DFT results

Ba₂IrGa (space group Amm2); r2SCAN meta-GGA; volume 32 Å³/atom
Zr₃Rh₂IrBi₃ (space group P3m1); r2SCAN+rVV10; volume 22 Å³/atom
InSb5 (space group Immm); r2SCAN+rVV10; volume 29 Å³/atom
W(BO3)2 (space group P-3); r2SCAN+rVV10; volume 11 Å³/atom
Ba₂AgSb (space group Fm3̄m); HSE06 hybrid DFT; volume 36 Å³/atom
Ni₄BeB₄ (space group Immm); r2SCAN meta-GGA; volume 8 Å³/atom
Hf₂MoB₂ (space group Cmmm); r2SCAN meta-GGA; volume 13 Å³/atom
Mg₇HgTa₄O₁₈ (space group P3); r2SCAN+rVV10; volume 11 Å³/atom
NaBiS₂ (space group R3̄m); r2SCAN meta-GGA; volume 24 Å³/atom
ThSiTe (space group P4/nmm); r2SCAN+rVV10; volume 27 Å³/atom
Li₂CaPbF₆ (space group Fm3̄m); HSE06 hybrid DFT; volume 11 Å³/atom
NaSrBiF₆ (space group P3̄); r2SCAN meta-GGA; volume 14 Å³/atom
BiSBr (space group P3m1); r2SCAN+rVV10; volume 30 Å³/atom; vs observed: BiSBr (Pnma): volume = 26.00 Å³/atom (diffraction)
CaZnF₄ (space group I4/mcm); r2SCAN meta-GGA; volume 12 Å³/atom; vs observed: CaZnF4 (I41/a): volume = 13.00 Å³/atom (diffraction)
KLa₂CuTeS₃ (space group Cmcm); r2SCAN meta-GGA; volume 29 Å³/atom
AgI (space group Cm); r2SCAN meta-GGA; volume 32 Å³/atom; vs observed: AgI (P6mm): volume = 34.45 Å³/atom (diffraction)